Simulation summary

As measured, unstrained Al2O3 (corundum, R-3c) has a highest zone-centre phonon of 751 cm⁻¹ (ceramic, Raman backscattering). With rigid-ion Morse (force field), we obtain for theta-Al2O3 (C2/m) (+1.12% shear strain between [001] and [010]) (remark: without LO-TO splitting) a highest Γ-point phonon frequency of 933 cm^-1.
Calculations on Hf$_{2}$ZrSnS$_{8}$ (R3m, #160) with SevenNet-l3i5 (machine-learned potential) yield a heat of formation of -1.04 eV atom⁻¹.
Calculations on Rh$_{3}$Al (P-6m2, #187) (constrained to the Co$_{3}$Al lattice) with DFT (PBEsol) yield a D(E) averaged from about 0.2 eV below to about 0.2 eV above E$_{F}$ of 0.892 states/eV per atom, a Fermi-surface average of v$_{F}$ of 3.674 10⁵ m/s, a ħω_p (directional average) of 6.407 eV, a bare in-plane plasma frequency ω$_{p}$,ab of 7.106 eV, an ω$_{p}$ ∥ c of 4.709 eV and an orientation-averaged ρλ product of 6.335 10⁻¹⁶ Ω m².
Calculations on PbSi$_{3}$C$_{4}$ (R3m, #160) (constrained to the GeSi$_{3}$C$_{4}$ lattice) with DFT (PBEsol) yield a D(E) averaged from about 0.2 eV below to about 0.2 eV above E$_{F}$ of 0.291 states/eV per atom.
With DFT (PBEsol), we obtain for PdRuCo$_{8}$ (P2/m, #10) (-1% biaxial strain parallel to (010)) a D(E) averaged from about 0.2 eV below to about 0.2 eV above E$_{F}$ of 1.266 states/eV per atom, a spin polarization near E$_{F}$ of -37.74 %, a largest local spin magnetic moment μ$_{spin}$ of 1.757 μB, a strain energy of 3.173 meV/atom and an average of the two in-plane principal stresses (tension taken as positive) of -4.427 GPa.
Calculations on CoPdMn (P-3m1, #164) with MACE-MPA-0 (machine-learned potential) (remark: not the ground state) yield an incompressibility of 118 GPa.
With DFT (PBEsol), we obtain for SnSiO$_{4}$ (P2$_{1}$, #4) an effective mass of electrons of 0.53 m0.
Calculations on RuCoSi$_{4}$ (R-3m, #166) (external pressure of 8 GPa) with revTPSS yield a D(E) averaged from about 0.2 eV below to about 0.2 eV above E$_{F}$ of 0.346 states/eV per atom.
Calculations on SrPbZr$_{2}$O$_{6}$ (P4/mmm, #123) with DFT (PBE) (remark: doubtful) yield a m$_{h}$* (harmonic average over directions) of 1.657 m0.
In experiments on Si0.5Ge0.5 (alloy, amorphous), the optical gap is 1.45 eV (film, hydrogenated a-Si,Ge:H, about 50 at.% Ge, glow discharge, Tauc plot). Calculations on 2H-SiGe (+2.4% biaxial strain parallel to (11-20)) with GW (G0W0 from LDA) (remark: doubtful: the step to a band edge, which was taken from another method's bands, may not hold here) yield a computed bandgap of 0.53 eV.
With DFT-LDA, we obtain for MgZrO$_{3}$ (I4/mcm, #140) an effective mass of electrons of 0.33 m0.
Calculations on CsCl-type RuSi (constrained to the RuAl lattice) with DFT (PBEsol) yield a mean distance to the closest neighbouring atom of 2.576 Å and an average distance from the Si site to its 8 nearest neighbors of 2.576 Å.